Simulation summary

Compound, Symmetry, System, Theory, Calculated VBM–CBM gap [eV], expt.
cuprite (dicopper oxide), -, "(111)-oriented surface, thickness t = 5.0 Å", HSE06 hybrid DFT, 1.99, bulk Cu2O (Pn-3m): band gap = 2.2 eV (direct)
TaSnSi₈C₁₀, Pm, -, DFT (PBE), 0.00, -
Cr₂ReMoO₁₂, Pm, -, DFT (PBE), 0.00, -
wurtzite AlSb, P63mc, "(11-20) surface, 6.5 Å film", DFT (PBEsol), 0.63, "bulk AlSb (phase not stated): band gap = 1.6 eV (indirect, approximate absorption edge, optical absorption)"
GeBi₂Te₄, I4̄m2, -, DFT-LDA, 0.00, GeBi2Te4 (R-3m): band gap = 0.2 eV
MgCdZnO₃, P3m1, -, HSE06@PBE, 1.97, -
tantalum(V) oxide, Pmmn, "(010)-oriented surface, thickness t = 13.0 Å", HSE06@PBE, 2.88, bulk Ta2O5 (phase not stated): band gap = 4.0 eV
MoReS₄, Pm, -, WC, 0.00, -
Zn2SeTe, R3m, "(11-20) surface, 8.3 Å film", HSE06 hybrid DFT, 2.68, "bulk ZnSe0.5Te0.5 (alloy, F-43m): band gap = 2.12 eV"
CdI2-type MgI2, P-3m1, "sheet, 2 layers", LDA+SOC, 3.07, -
SnWO₅, Pmc2₁, -, HSE06@PBE, 2.35, -
bismuth oxytelluride, I4/mmm, "(101)-oriented surface, thickness t = 3.8 Å", DFT (PBEsol), 0.96, -